Calculated properties

ZrTa5C6 [P-3m1] by optB88-vdW -> DOS within ~0.4 eV of EF 0.302 states/eV per atom
Cs2SeI4 [I4/mmm], (001) plane strained biaxially by -3% by r2SCAN+D4 (remark: without LO-TO splitting) -> highest Γ-point phonon frequency 143 cm-1
Mg2La2Sb2N [I4/mmm] by mBEEF -> DOS within ~0.2 eV of EF 0.326 states/eV per atom
MgO [P63mc], on the lattice of ZnO by r2SCAN meta-GGA -> min. optical phonon freq. at Γ (imag. as negative) 48.71 cm-1
mercury(II) molybdate [C2/c] by WC -> mean atomic volume 13 Å³ per atom; vs experiment: volume = 13.58 Å³/atom (diffraction)
Cd3S2Se [C2] by rVV10 -> mean atomic volume 24 Å³ per atom
Ag3SO4F [P-43m], -1% uniaxial strain parallel to [110] by r2SCAN+D4 -> E_strain 0.103 meV/atom, longitudinal stress in uniaxial tension (+) or compression (−) -0.246 GPa
dimanganese phosphide [I4/mcm], [001], [110] shear strain component = +3.6% by DFT-LDA -> theoretical band gap 0.0 eV; vs experiment: unstrained Mn2P (P-62m): band gap = 0 eV (a metal, no gap)
Sr2Fe2OS2Cl2 [I4/mmm], +2% uniaxial strain parallel to [001] by optB86b-vdW -> theoretical band gap 0.0 eV
CaPtGe [P6_3/mmc] by rev-vdW-DF2 -> DOS within ~0.2 eV of EF 0.548 states/eV per atom
BaAgGa3 [I4mm], (001) plane strained biaxially by +2.4% by HSE06 hybrid DFT (remark: without LO-TO splitting) -> highest Γ-point phonon frequency 167 cm-1
MgHfN2 [R-3m] by revTPSS -> mean atomic volume 11 Å³ per atom